MgZn4Se4Te (Cm) by PET-OMAD-S (machine-learned potential) (remark: without LO-TO splitting) → highest zone-center phonon frequency 285 cm⁻¹
monoclinic K2 Mg1 S1 Te2 Zn1 (Cm) by PBEsol → hole mass (harmonic mean over directions) 0.494 m_e, shear modulus (Hill average) 10.96 GPa, Young's modulus (Hill average) 28.12 GPa, Poisson's ratio (Hill average) 0.283, longitudinal speed of sound in a polycrystal 3.175 km/s
MgMoN2 (P63/mmc), -1.5% biaxial strain in the (10-10) plane by r2SCAN → lattice constant c 10.36 Å, density 6.529 g/cm³, mean distance to the nearest neighbour 2.106 Å, shortest distance from Mo to its first shell of neighbours 2.102 Å, longest distance from Mo to its first shell of neighbours 2.124 Å, strain normal to the (10-10) plane 0.701 % [observed: unstrained MgMoN2 (P63/mmc): a = 2.911, c = 10.55 Å (298 K, diffraction)]
rhombohedral As8 Ga3 In5 (R3m) by r2SCAN (remark: doubtful: the gap is so narrow that the bands may be crossed or inverted) → theoretical smallest direct gap 0.069 eV